Computed values

We ran HSE03 on Ni$_{6}$In$_{5}$Sn intermetallic (R32, no. 155) (shear strain of +2.25% between the [0001] and [1$\bar{1}$00] directions) and found that its computed band gap E$_{g}$ is 0.00 eV. Experiment gives FeGe2 (I4/mcm) a band gap of 0 eV (metallic, no gap). We ran PBEsol+DMFT on iron digermanide (Fmmm, no. 69) and found that its computed band gap E$_{g}$ is 0.00 eV. When Cs$_{2}$NaLi$_{3}$F$_{6}$ (cesium sodium lithium fluoride) (C2, no. 5) is calculated with HSE, the computed band gap E$_{g}$ is 8.91 eV. When antiperovskite HLi$_{3}$Te is calculated with HSE, the computed band gap E$_{g}$ is 3.65 eV. We ran GGA-PBEsol on MnNbPt$_{2}$ intermetallic (P4/mmm, no. 123) and found that its computed band gap E$_{g}$ is 0.00 eV. We ran DFT-LDA on VTe2 (P63mc) and found that its computed band gap E$_{g}$ is 0.00 eV. When MnP-type iridium monosilicide is calculated with HSE, the computed band gap E$_{g}$ is 0.00 eV. We ran DD-r2SCANH on Ag$_{2}$Au$_{2}$O$_{4}$PbSn (C2, no. 5) (-0.5% (001) biaxial strain) and found that its computed band gap E$_{g}$ is 1.69 eV.